compound	space group	case	lab value	method	remark	result
Mg2Sc3MnS8	R-3m	at 3 GPa	-	PBEsol	-	relative volume change -3.638 %
tetragonal MnRu₂PdCo₂	P4mm, no. 99	in the unit cell of MnFe₂PdCo₂	-	r²SCAN+rVV10	doubtful: it relaxed to a cell whose proportions differ from the given one's by over 8%	electronic DOS in a window of about ±0.2 eV centered on the Fermi energy 0.968 states/eV per atom; near-E_F spin polarization 6.30 %; maximum local spin moment 3.750 Bohr magnetons; orbital magnetic moment μ_L of the most magnetic species 0.012 Bohr magnetons
cubic Li₂NiIn	F-43m, no. 216	in the unit cell of Li₂PtIn	-	PBEsol	-	Debye temperature from elastic constants 299.9 K
tetragonal CI₄	I-42m, no. 121	-	-	N12-SX	-	calculated minimum vertical band gap 1.947 eV
trigonal Hf₃S₂Se₂Te₂	P3m1, no. 156	-	-	HSE06+D3(BJ)	doubtful: it includes the strain energy of another functional's geometry	formation enthalpy -1.43 eV atom⁻¹
rhombohedral CsCrTe₂	R3m, no. 160	-	-	MACE-MPA-0 (machine-learned potential)	-	V/N 33.6 Å^3/atom
alpha-Li₃Sb	-	-	volume = 19.88 Å³/atom (diffraction)	rSCAN	-	V/N 19.9 Å^3/atom
hexagonal RePt₃	P6₃/mmc, no. 194	-	-	PBEsol	-	frequency of the lowest Γ-point optical mode (negative values denote imaginary frequencies) 68.75 cm^-1
tetragonal Rh₂CoSi	I4/mmm, no. 139	-	-	PET-OMat-S (machine-learned potential)	-	Hill shear modulus 63.24 GPa; aggregate Young's modulus Y (VRH) 172.1 GPa; elastic modulus C11 232.9 GPa; elastic modulus C12 180.1 GPa; elastic modulus C13 193.9 GPa; elastic modulus C33 258.6 GPa
In4AlPSb4	R3m	-	-	HSE06	-	calculated E_gap 0.00 eV
tetragonal La₂Pd₂In	P4/mbm, no. 127	-	-	HSE06	doubtful	electronic DOS in a window of about ±0.2 eV centered on the Fermi energy 0.351 states/eV per atom
tetragonal ZrMn₂Pd₉	P4/mmm, no. 123	[100] axis strained uniaxially by +2.4%	-	PBEsol	-	calculated E_gap 0.00 eV